Calculated properties

SnHfO3 (R-3), (0001)-plane biaxial strain: -4.5% by DFT-r2SCAN => calculated minimum direct band gap 3.432 eV
SnGe2SiO8 (C2/m) by rigid-ion Morse (force field) => lowest q = 0 optical phonon frequency ν_opt (minus sign if imaginary) 143.9 cm⁻¹
GaAlNP (Cm) by MACE-MPA-0 (machine-learned potential) => Hill-averaged shear modulus GH 46.78 GPa, Hill-averaged Young's modulus 122.1 GPa, Voigt-Reuss-Hill Poisson ratio ν_VRH 0.305, hardness (Vickers, empirical estimate) 7.064 GPa, longitudinal sound velocity vl (polycrystalline) 6.605 km s⁻¹, transverse wave speed cT in a polycrystalline solid 3.496 km s⁻¹
BiVN2F2 (Cmmm), +4.5% shear strain between [001] and [100] by MACE-MPA-0 (machine-learned potential) => E_strain 6.014 meV atom⁻¹, shear stress component 2.962 GPa
TaReSe3Te (P3m1), at 1.5 GPa by SCAN (remark: doubtful) => max. atomic spin moment ms 0.589 μ_B
t-tellurium by DFT (LDA) => average volume per atom 30.9 Å³ per atom; vs expt.: volume 33.77 Å³/atom (diffraction)
WMoSe4 (P-6m2), (0001)-plane biaxial strain: -0.8% by rev-vdW-DF2 => E_strain 1.932 meV atom⁻¹, avg. in-plane stress (+ = tension) -1.800 GPa
YGaAlN3 (Imm2), on the lattice of YScAlN3 by DFT-PBE => mean nearest-neighbour distance 2.128 Å, mean distance d_avg of the 6 nearest atoms from the Ga site 2.281 Å
CoCu3 (Cmmm) by MACE-MPA-0 (machine-learned potential) => average volume per atom 11.7 Å³ per atom
KLaSn2O6 (P4/mmm) by DFT-PBE => compression modulus 145 GPa
chalcopyrite cadmium silicon arsenide by PBE+D3(BJ) => average volume per atom 24.0 Å³ per atom
Ga5As3Sb2 (Cm) by DFT-PBEsol => average volume per atom 24.9 Å³ per atom
HZO (P21/c), (001)-plane biaxial strain: -3% by CHGNet 0.3.0 (machine-learned potential) => average volume per atom 12.6 Å³ per atom
Fe2Rh3In (P-3m1) by DFT-PBEsol => net spin moment 1.40 μB per atom
RuNi2Cu2 (C2/m) by DFT-PBE => net spin moment 0.42 μB per atom
ScInSe3 (I-4m2), (001)-plane biaxial strain: -1.5% by DFT-PBEsol => average volume per atom 25.2 Å³ per atom
Li2AgSb (F-43m) by DFT-r2SCAN => calculated minimum direct band gap 0.769 eV
MoTi3Ge4 (R3) by DFT-PBE (remark: doubtful: it includes the strain energy of another functional's geometry) => heat of formation -0.37 eV atom⁻¹
Ag3In (P-3m1), (0001)-plane biaxial strain: -2.4% by PET-OMat-S (machine-learned potential) => E_strain 9.866 meV atom⁻¹, avg. in-plane stress (+ = tension) -2.154 GPa
ScBiFe2O6 (R3), alternating spin-up and spin-down (0001) planes by LAK (remark: doubtful: it includes the strain energy of another functional's geometry) => E − EFM (reference started ferromagnetic) -1086 meV per Fe atom
PZT 50/50 (P4mm) by DFT-HSE06 => calculated minimum direct band gap 4.212 eV
La2YLuO6 (Pm) by DFT-PBE => lowest q = 0 optical phonon frequency ν_opt (minus sign if imaginary) 75.21 cm⁻¹
HfSe2O6 (P21/c) by SevenNet-l3i5 (machine-learned potential) => Hill-averaged shear modulus GH 17.63 GPa, Hill-averaged Young's modulus 44.63 GPa, Voigt-Reuss-Hill Poisson ratio ν_VRH 0.266, longitudinal sound velocity vl (polycrystalline) 3.415 km s⁻¹, transverse wave speed cT in a polycrystalline solid 1.928 km s⁻¹, Debye temperature derived from elastic moduli 249.2 K
YZr2Ni3Al3 (Cm) by DFT-PBE => average DOS within approximately ±0.4 eV of the Fermi level 0.598 states/eV per atom, energy per atom referenced to the Amm2 atomic arrangement -4.960 meV atom⁻¹